DFT results

Calculations on BiO4Re (Cmcm) with r2SCAN yield a bulk modulus B0 of 147 GPa.
With r2SCAN+rVV10, we obtain for K3N3S (Pnma) a ρ_calc of 1.66 g/cm3, an energy relative to competing phases of 104 meV per atom and a crystal binding energy relative to isolated atoms of 3.47 eV/atom.
Calculations on a neutral vacant carbon site (Va_C) in CNbTa (P3m1) with r2SCAN with the RPA's correction yield a formation energy of a neutral C vacancy including the random phase approximation correction of 3.43 eV.
With r2SCAN, we obtain for lithium antimonate (LiSbO3) (R-3) a high-frequency dielectric constant ε∞ (r2SCAN) of 3.35.
Experiment gives SrSO4 (Pnma) a volume of 12.83 Å³/atom (diffraction). With HSE06, we obtain for strontium sulfate (SrSO4) (Cmcm) a volume per atom of 14.7 Å3/atom.
Calculations on BaTiO2(O2) (Pna21) with r2SCAN yield a volume per atom of 16.1 Å3/atom.
Calculations on O8Rb3W2 (P2/c) with r2SCAN yield a ΔHf of -2.18 eV/atom.
Calculations on CsTe2Y (10-14) (R-3m) with band alignment in G0W0 (on r2SCAN's bands) yield an E_vac − E_VBM at the G0W0 level of 5.35 eV and an EA (G0W0, most stable surface) of 2.75 eV.
Calculations on LaN4Y3 (110) (Pmn21) with r2SCAN yield a specific surface energy of 1.11 J/m2.
Calculations on Ru2TiV2 (112) (I4/mmm) with r2SCAN yield a specific surface energy of 2.96 J/m2.
Calculations on Al2TiO5 (C2/c) with r2SCAN yield a calculated energy band gap of 2.88 eV.
Calculations on FHfLaMgO5Sr (P21) with a hybrid's calculation of manganese's light (HSE06 ΔSCF on r2SCAN+U's structure, scaled to measurement) yield a Mn²⁺ photoluminescence (PL) energy of 1.52 eV.
Calculations on AgIn3Li2Mg2S8 (P-4) with the study of doping limits (r2SCAN, against HSE06's band edges) yield a p-type pinning level E_pin − E_VBM of 1.02 eV, an upper limit of the Fermi level under n-type doping, measured down from the CBM of 0.60 eV and a min(n-type doping limit below CBM, p-type doping limit above VBM) of 0.60 eV.
With evGW0, we obtain for Ba2Hf4LaO12Tl (Pm) a calculated energy band gap of 5.35 eV.
Calculations on LiIr2Sn2Ge2 (R-3m) with r2SCAN yield a ρ_calc of 10.65 g/cm3, an energy relative to competing phases of 48 meV per atom, a crystal binding energy relative to isolated atoms of 4.61 eV/atom and an electronic DOS g(EF) of 0.20 per eV per atom.
With r2SCAN, we obtain for Pt5Au3Al (C2/m) a shear modulus of elasticity of 34 GPa and an elastic modulus (E) of 97 GPa.
Calculations on HfRh3B (Pm-3m) with r2SCAN yield a ρ_calc of 12.03 g/cm3, an energy relative to competing phases of 43 meV per atom, a crystal binding energy relative to isolated atoms of 6.59 eV/atom and an electronic DOS g(EF) of 0.02 per eV per atom.
With r2SCAN, we obtain for Hg5La2Pd3 (231) (Ibam) a specific surface energy of 0.80 J/m2.
Calculations on orthorhombic La-123 with r2SCAN yield a volume per atom of 13.8 Å3/atom.
With r2SCAN+rVV10, we obtain for SnGeTe2 (R3m) an ECS flatness of 1.14 and a Wulff shape elongation of 1.
Calculations on ZrTc4Ge2 (Cmmm) with r2SCAN yield a net magnetic moment μ of 0.00 μ_B/atom.
Calculations on Pt3Ga2Si4 (P-3m1) with r2SCAN yield a volume per atom of 16.3 Å3/atom.
Calculations on F4Fr2Sr (Pbam) with r2SCAN+rVV10 yield a bulk modulus B0 of 31 GPa.
With r2SCAN, we obtain for CN3Zr6 (R3) a ΔHf of -1.36 eV/atom.
Calculations on Sr23ZnZr4O32 (Cm) with r2SCAN yield a bulk modulus B0 of 89 GPa.
Calculations on CsK3AcBi3S8 (R-3m) with r2SCAN+rVV10 yield a bulk modulus B0 of 42 GPa.
Calculations on B6Cd2Hf3Ta (P3m1) with r2SCAN yield a volume per atom of 12.5 Å3/atom.
With r2SCAN+U, we obtain for Fe3Na3O12Te2 garnet (remark: the magnetic order is undecided) a net magnetic moment μ of 0.00 μ_B/atom.
With r2SCAN, we obtain for Ga3ScY (Cmcm) a ΔHf of -0.73 eV/atom.
In the lab, SrBi2O4 (C2/m) shows a density of 7.392 g/cm³ (from XRD lattice parameters). With r2SCAN+rVV10, we obtain for SrBi2O4 (Pnma) a ρ_calc of 8.29 g/cm3, an energy relative to competing phases of 10 meV per atom and a crystal binding energy relative to isolated atoms of 4.50 eV/atom.
With r2SCAN, we obtain for Al3NZr5 (P63/mcm) a net magnetic moment μ of 0.00 μ_B/atom.
Calculations on α-cristobalite GeO2 (P41212) with TASK yield a calculated Eg^dir − Eg (TASK) of 0.00 eV.